When NaP2S6Yb (space group P-1, no. 2) is calculated with vdW-DF3-opt2, the magnetic moment is 0.09 μB/atom.
Experimentally, MnAs (P63/mmc) has a saturation moment per atom of 1.7 μB (NiAs type). When α-manganese arsenide (space group P63/mmc, no. 194) is calculated with RPBE, the magnetic moment is 1.59 μB/atom.
We ran r2SCAN+D3 on BaF4Fe (space group Cmc21, no. 36) (remark: in its own antiferromagnetic order) and found that its magnetic moment is 0.00 μB/atom.
We ran revPBE on Eu2Ge2OS6Zn (space group P-421m, no. 113) (remark: in its own antiferromagnetic order) and found that its magnetic moment is 0.00 μB/atom.
We ran vdW-DF3-opt2 on A15 triniobium aluminide (space group Pm-3n, no. 223) and found that its magnetic moment is 0.00 μB/atom.
We ran AM05 on CdEuGeS4 (space group Ama2, no. 40) (remark: in its own antiferromagnetic order) and found that its magnetic moment is 0.00 μB/atom.
When monoclinic Ni3Ta is calculated with RPBE, the magnetic moment is 0.00 μB/atom.
When HfAu2 (space group I4/mmm) is calculated with r2SCAN, the magnetic moment is 0.05 μB/atom.
We ran RPBE on GdFe3(BO3)4 (space group R32) (remark: in its own antiferromagnetic order) and found that its magnetic moment is 0.00 μB/atom.
When Al2Fe3O12Si3 (space group Ia-3d, no. 230) is calculated with MS2 (remark: in its own antiferromagnetic order), the magnetic moment is 0.00 μB/atom.
We ran PBE on BPt2 (space group P63/mmc, no. 194) and found that its magnetic moment is 0.00 μB/atom.
We ran revPBE+D3 on lithium gadolinium fluoride (space group I41/a, no. 88) (remark: in its own antiferromagnetic order) and found that its magnetic moment is 0.00 μB/atom.
When A15 Cr3Ir is calculated with revPBE+D3 (remark: in its own antiferromagnetic order), the magnetic moment is 0.00 μB/atom.
We ran revTPSS on C15 LaPt2 (space group Fd-3m) and found that its magnetic moment is 0.00 μB/atom.
We ran revPBE+D3 on CuSiO3·H2O (space group R-3, no. 148) (remark: in its own antiferromagnetic order) and found that its magnetic moment is 0.00 μB/atom.
When W10O29 (space group P2/m) is calculated with PBE0, the magnetic moment is 0.00 μB/atom.
We ran LDA on CoLi3MnNiO6 (space group C2, no. 5) (remark: in its own antiferromagnetic order) and found that its magnetic moment is 0.00 μB/atom.
We ran revTPSS on TbMnO3 (space group Pnma) (remark: in its own antiferromagnetic order; 4f moments left out) and found that its magnetic moment is 0.00 μB/atom.
We ran AM05 on FeB-type lanthanum monosilicide and found that its magnetic moment is 0.00 μB/atom.
When EuIr2Si2 (space group I4/mmm) is calculated with revPBE+D3 (remark: in its own antiferromagnetic order), the magnetic moment is 0.00 μB/atom.
When Al5Co2 (space group P63/mmc, no. 194) is calculated with B3LYP, the magnetic moment is 0.00 μB/atom.
We ran rev-vdW-DF2 on C40 tantalum disilicide and found that its magnetic moment is 0.00 μB/atom.
In the lab, Fe2MnSi (Fm-3m) shows a saturation moment per atom of 0.525 μB (magnetization). We ran MS2 on Heusler Fe2MnSi (remark: in its own antiferromagnetic order) and found that its magnetic moment is 0.00 μB/atom.
When CeClMoO4 (space group Pc, no. 7) is calculated with vdW-DF3-opt2 (remark: in its own antiferromagnetic order), the magnetic moment is 0.00 μB/atom.
When tetravanadium heptoxide (space group P-1, no. 2) is calculated with rev-vdW-DF2, the magnetic moment is 0.55 μB/atom.
We ran r2SCANh on B8Ce15N25 (space group R-3c, no. 167) and found that its magnetic moment is 0.19 μB/atom.
When manganese tetraboride (space group P21/c, no. 14) is calculated with HSE06+D3 (remark: in its own antiferromagnetic order), the magnetic moment is 0.00 μB/atom.
When cubic Laves phase Co2Nb is calculated with BLYP, the magnetic moment is 0.12 μB/atom.
When Co2MnSi (Fm-3m) is measured, the saturation moment per atom is 1.268 μB (L2_1 full Heusler, 4 K, neutron diffraction). When L21 Co2MnSi is calculated with r2SCAN+D3, the magnetic moment is 1.25 μB/atom.
When MoPt2-type VPt2 (space group Immm) is calculated with SCAN (remark: in its own antiferromagnetic order), the magnetic moment is 0.00 μB/atom.
When β-Ti3Au (space group Pm-3n) is calculated with HSEsol, the magnetic moment is 0.02 μB/atom.
We ran vdW-DF2 on columbite-type nickel niobate (remark: in its own antiferromagnetic order) and found that its magnetic moment is 0.00 μB/atom.